Calculated properties

crystal; symmetry; case; method; mean atomic volume [Å³/atom]; measured
tetragonal Mn₂CoZnC; P4/mmm, #123; -; r²SCAN; 11.8; -
hexagonal LiBaBi; P6₃/mmc, #194; -; r2SCAN+rVV10; 33.0; -
Fe2CoPdN; Pmma; -; r²SCAN; 11.3; -
monoclinic RbTlO; C2/m, #12; -; PBE; 27.2; -
monoclinic Ra₂VO₃F₃; Cm, #8; -; r²SCAN; 16.5; -
Cs2TiN2; Ibam; -; PBE; 26.4; -
tetragonal RbPt₂Ge₂; I4/mmm, #139; -; r²SCAN; 24.0; -
Cs4Fe5O10; I-4; -; r2SCAN+U; 18.7; -
Na3FeO2; Ibam; -; r²SCAN; 14.1; -
monoclinic C₃H₃S₂Br; P2₁/m, #11; -; r2SCAN+D4; 16.0; -
trigonal SrBe₂(PO₄)₂; P3̄, #147; -; r²SCAN; 11.9; -
CsNiF3; R-3m; -; r2SCAN+U; 16.2; CsNiF3 (P63/mmc): volume = 17.60 Å³/atom (diffraction)
K2CoMnS4; C222; -; r²SCAN; 22.5; -
hexagonal Cd₃BeS₄; P6₃mc, #186; -; r2SCAN+rVV10; 21.9; -
orthorhombic ReNF; Pna2₁, #33; treated as non-magnetic; r²SCAN; 11.2; -
tetragonal Rb₂WBr₆Cl; I4₁/amd, #141; -; r²SCAN; 36.1; -
orthorhombic K₂CoO₂; Cmcm, #63; -; r2SCAN+rVV10; 18.4; -
Rh4CuAl3; Pmmm; -; r²SCAN; 13.1; -
tetragonal BrF₅; I4, #79; -; r2SCAN+rVV10; 13.8; -
hexagonal V₂W₃GeC₄; P6̄m2, #187; treated as non-magnetic; r²SCAN; 10.9; -
cubic AlSb; I4̄3d, #220; -; r2SCAN+rVV10; 28.2; AlSb (F-43m): volume = 28.86 Å³/atom (diffraction)
Ba3Fe4MoO12; R3; -; r2SCAN+U; 16.6; -
CsCl-type LaZn; Pm3̄m, #221; -; PBE; 26.6; volume = 26.37 Å³/atom (diffraction)
Ba3MnSe5; P63/m; -; r2SCAN+rVV10; 28.1; -
triclinic LiAl(AsO₄)F; P1̄, #2; -; r²SCAN; 10.4; -
triclinic Ca₂Fe₃O₈; P1̄, #2; -; r2SCAN+U; 12.1; -
monoclinic CrMoO₄; C2/m, #12; -; r²SCAN; 10.3; -
hexagonal KTlTe; P6₃/mmc, #194; -; r²SCAN; 35.7; -
cubic Tl₂SiF₆; Fm3̄m, #225; -; r²SCAN; 16.7; -
tetragonal Cs₂MoF₆; I4/mmm, #139; -; r2SCAN+U; 21.1; -
FeOsO4; P2/c; -; r²SCAN; 10.4; -
Mn5Co7B6; Pmm2; -; r²SCAN; 9.2; -